First-principles data

- CrHfN3Ta (space group Imm2), (010) slab, 6.5 Å thick film: DFT (PBEsol) density of states N(E) averaged over approximately E_F ± 0.2 eV 0.399 states/eV per atom, spin polarisation near the Fermi level -17.08 %, maximum atom-resolved spin moment 2.643 μB
- CuAu-type BiNa: optB88-vdW E_form -0.32 eV per atom; vs measured: formation enthalpy -63.5 kJ/mol (powder)
- half-Heusler CuMgSn, (110) slab, 10.9 Å thick film: DFT-LDA (remark: doubtful: it includes the strain energy of another functional's geometry) surface energy σ 1.07 J m⁻²
- N2TaW (space group P-6m2), (11-20) slab, 4.3 Å thick film: DFT (PBEsol) surface energy σ 2.81 J m⁻²
- indium (In) (space group Cmcm): WC density of states N(E) averaged over approximately E_F ± 0.4 eV 0.467 states/eV per atom
- C3GeSi4 (space group P-43m), neutral point defect Si_Ge, 32-atom supercell, elemental reference states: DFT (PBE) (remark: doubtful: it includes the strain energy of another functional's geometry) ΔE_f -0.52 eV
- tellurium-I, (0001) slab, 6.0 Å thick film: WC (remark: doubtful: it includes the strain energy of another functional's geometry) surface energy σ 0.27 J m⁻²
- face-centered cubic gold, point defect Cu_Au, on 1 of 27 sublattice sites: MS2 (remark: doubtful) density of states N(E) averaged over approximately E_F ± 0.4 eV 0.255 states/eV per atom
- HgSe2Zn (space group P3m1): PET-OMat-S (machine-learned potential) atomic volume 27.1 Å^3/atom
- CsIn2RbTe4 (space group C2), point defect P_Te (site 2 of 2), on 1 of 16 sublattice sites: DFT (PBE) net spin magnetisation per cell 1 μB, maximum atom-resolved spin moment 0.740 μB
- MgTe3Zn2 (space group P-4m2), neutral point defect v_Te (site 1 of 4), 24-atom supercell, elemental reference states: DFT-LDA (remark: doubtful: it includes the strain energy of another functional's geometry) ΔE_f 3.41 eV
- MgCdZnO3 (space group P3m1), neutral Cd vacancy, 24-atom cell: DFT (PBE) average nearest-neighbor outward relaxation at the defect site 0.102 Å, largest displacement magnitude among host-lattice atoms 0.114 Å
- NbSbSe4 (space group P2/m), 2D slab, number of layers: 3: DFT (PBE) work function 5.27 eV
- Al12AgAu3 (space group Im-3m): WC (remark: doubtful: it includes the strain energy of another functional's geometry) alloy formation enthalpy from the Pm-3m parent compounds Al3Ag and Al3Au 1.823 meV per atom
- MoSi4W (space group C2/m), (100) slab, 7.8 Å thick film: DFT (PBE) (remark: doubtful: it includes the strain energy of another functional's geometry) surface energy σ 2.43 J m⁻²
- TiO2(B) (space group C2/m), (110) surface, 10.7 Å film: DFT (PBE) electron affinity χ 4.50 eV; vs measured: TiO2 (phase not stated): electron affinity 4.8 eV (single crystal, (110) face, derived from measured work function minus bulk Fermi level depth, UPS and conductivity)